First-principles data

LDA gives ScGaAl₂N₄ in Cm an energy of formation of -1.72 eV per atom.

rev-vdW-DF2 gives ordered Al₀.₅Ga₀.₅N in Pmma (on the lattice of AlInN2) a mean distance to the nearest neighbour of 1.917 Å and a mean distance from the Ga site to its 3 nearest neighbours of 1.959 Å.

MACE-MPA-0 (machine-learned potential) predicts that K3Sb2Cl9 in P321 (+1.5% biaxial strain in the (0001) plane) has an energy relative to the unstrained cell of 0.689 meV/atom and a mean in-plane stress, positive in tension of 0.207 GPa.

Measurements on unstrained FePd3 (Pm-3m) find a saturation moment per atom of 1.1 μB (magnetic induction). revPBE predicts that FePd₃ in P4/mmm (on the lattice of FeCo3) has a net moment of 0.75 μB per atom.

As measured, SnP3 (R-3m) at ambient pressure has a density of 4.1 g/cm³ (273 K). As measured, SnP3 (SnP3 type, R-3m) at ambient pressure has a = 7.378, c = 10.512 Å (hexagonal axes). PBE predicts that SnP₃ in R3̄m (at 2 GPa) has a lattice constant a of 7.405 Å, a lattice constant c of 10.46 Å, a density of 4.246 g/cm³ and a mean distance to the nearest neighbour of 2.345 Å.

r2SCAN predicts that CuBiBr₄ in R3̄m (remark: doubtful) has a hole mass (harmonic mean over directions) of 1.376 m_e.

vdW-DF-C09 gives Cs2HgS in Fm-3m a lowest optical phonon at the zone centre (negative if imaginary) of 61.55 cm⁻¹.

PBE gives GaAl3P2Sb2 in P-4m2 (+2% biaxial strain in the (001) plane) a computed smallest direct gap of 0.724 eV.